PBE predicts that InAlPAs (R3m) has a theoretical largest Eg near the Fermi energy of 1.473 eV and a theoretical energy gap between occupied and unoccupied states of 1.473 eV.

PET-MAD-S 1.6 (machine-learned potential) predicts that a neutral Se vacancy (site 3 of 3) in Cd2SSe (P3m1) (36-atom cell, from the pure elements) has a ΔEf of 3.03 eV.

PBE0@PBE predicts that α-HAlO2(010) (4.3-Å-thick slab) has a theoretical Eg^dir of 6.532 eV.

PBEsol gives the (10-10) surface plane of manganese bismuthide (MnBi) (P63/mmc) (14.6-Å-thick slab) a work function of 4.35 eV.

PBEsol predicts that the (0001) surface of TaMo4 (R-3m) (18.2 Å film) has a mean distance to the closest neighbouring atom of 2.648 angstrom, a distance between the top and bottom atomic planes of the slab of 16.76 angstrom and a shortest nearest-neighbor distance of 2.467 angstrom.

PBEsol predicts that the (11-20) surface of TaWN2 (P3m1) (6.1 Å film) (remark: doubtful: the reference from which the result counts may be unsound) has a surface energy γ of 1.47 J m-2.

rVV10 gives a thin (010)-oriented layer of TiPtSi2 (~11 Å thick, indexed on the ordered crystal's axes) a density of states within about 0.2 eV of the Fermi energy of 0.762 states/eV per atom.

PBE gives C substituting for N (next to 1 Ge and 3 Zn) in ZnGeN2 (P3m1) (1 in 18) a unit-cell edge length a of 3.211 angstrom, a length of lattice vector c of 5.382 angstrom, a mean distance between the dopant and its 4 nearest neighbours of 1.942 angstrom and a change in average atomic volume of 0.284 %.

PBE predicts that the point defect P_C (next to 3 In and 1 Nb) in InNbC2 (P63mc) (1/16 substitution) has a theoretical largest Eg near the Fermi energy of 0.308 eV and a theoretical energy gap between occupied and unoccupied states of 0.000 eV.

SevenNet-l3i5+D3(BJ) (machine-learned potential) gives InAlGa2As3Sb (Cm) a longitudinal wave speed cL in a polycrystal of 4.224 km s⁻¹, a transverse sound velocity vt of the polycrystalline aggregate of 2.180 km s⁻¹ and an elastic-constant Debye temperature TD of 245.6 K.

LDA gives Al3Zn(111) (Pm-3m) (13.9-Å-thick slab) (remark: doubtful: it includes the strain energy of another functional's geometry) a surface energy γ of 0.94 J m-2.

AM05 gives Li6ZnGa2 (C2/m) a density of states within about 0.4 eV of the Fermi energy of 0.362 states/eV per atom.

PBEsol gives the neutral point defect V_Ir (next to 10 Ir and 2 Ru) in RuIr6 (C2/m) (28-atom supercell) a density of states within about 0.4 eV of the Fermi energy of 0.953 states/eV per atom.

PBE predicts that ordered Ta0.5Nb0.5 (Pm-3m) has a density of states within about 0.4 eV of the Fermi energy of 1.376 states/eV per atom, a modulus of rigidity (Hill average) of 49.81 GPa, a polycrystalline Young's modulus (Hill) of 137.1 GPa, an enthalpy of mixing ΔH_mix with respect to pure Im-3m niobium and Im-3m tantalum of -1.228 meV/atom, a Poisson's ratio from the Hill-averaged bulk and shear moduli of 0.376 and a longitudinal wave speed cL in a polycrystal of 4.474 km s⁻¹.

PBEsol predicts that W-site vanadium (next to 2 Ge and 8 Si) in W2MoGe2Si4 (Fmm2) (1/6 substitution) has an energy of substitution of -0.33 eV.

PBE gives ordered Mg0.75Cd0.25O (Pm-3m) a formation energy from the elements of -2.14 eV/atom.

In the lab, InSe (R3m) shows a formation enthalpy of -118 kJ/mol (at 298 K). r2SCAN+rVV10 gives 3R-indium(II) selenide (remark: doubtful: it includes the strain energy of another functional's geometry) a formation energy from the elements of -0.65 eV/atom.

Experiment gives GaPO4 (P3121) a band gap of 7.1 eV. GLLB-SC predicts that GaPO4 (C2221) has a theoretical Eg^dir of 8.000 eV.

PBE gives TiMoN2 (P-3m1) (remark: doubtful: it includes the strain energy of another functional's geometry) a formation energy from the elements of -0.97 eV/atom.

revPBE+D3(BJ) predicts that In6Ga2Se5S3 (Pm) (remark: doubtful: it includes the strain energy of another functional's geometry) has a formation energy from the elements of -0.54 eV/atom.

PBEsol predicts that ordered PdGe0.5Si0.5(100) (Pmn21) (7.0-Å-thick slab) has a work function of 4.56 eV.

Measurements on HgO (Pnma) find a band gap of 2.2 eV. HSE06@PBE predicts that montroydite (HgO) (Pnma) has a theoretical largest Eg near the Fermi energy of 2.377 eV and a theoretical energy gap between occupied and unoccupied states of 2.377 eV.

HSE06@PBE gives 3R-molybdenum(IV) sulfide a theoretical VBM–CBM gap of 1.25 eV.

r2SCAN+D3(BJ) gives Al2InP2As (Cm) (remark: doubtful: it includes the strain energy of another functional's geometry) a formation energy from the elements of -0.55 eV/atom.

HSE06@PBE predicts that Mg2PCl(11-20) (P-6m2) (6.7-Å-thick slab) has an electron affinity χ of 2.98 eV.

Experimentally, undoped Si3N4 (amorphous) has a band gap of 5.0 eV (approximate value). PBE predicts that the neutral point defect V_N in willemite-II trisilicon tetranitride (I-43d) (28-atom supercell) has a theoretical largest Eg near the Fermi energy of 1.837 eV and a theoretical energy gap between occupied and unoccupied states of 0.000 eV.

HSE06 predicts that the (11-20) surface of BeZn2SSe2 (P3m1) (9.5 Å film) has an IP of 6.39 eV.

r2SCAN+SOC gives In2NAs (R3m) ((0001) biaxial strain ε∥ = -2%, ordered-cell indexing) a density of states within about 0.4 eV of the Fermi energy of 0.176 states/eV per atom.

r2SCAN gives the neutral point defect V_O (site 3 of 4) in LuScSi2O7 (C2) (pure-element reservoirs, 33-atom supercell) a ΔEf of 5.88 eV.

PBE predicts that HfTi2(100) (C2/m) (15.9-Å-thick slab) has a theoretical VBM–CBM gap of 0.00 eV.

PBE predicts that the neutral point defect V_S in a sheet of Sb2SSeTe (35-atom supercell) (remark: doubtful) has an electron affinity χ of 4.66 eV.

In experiments on CuBr (F-43m), the volume is 23.03 Å³/atom (diffraction). PET-OMAD-S (machine-learned potential) gives gamma-copper monobromide (F-43m) a volume per atom of 21.8 Å^3/atom.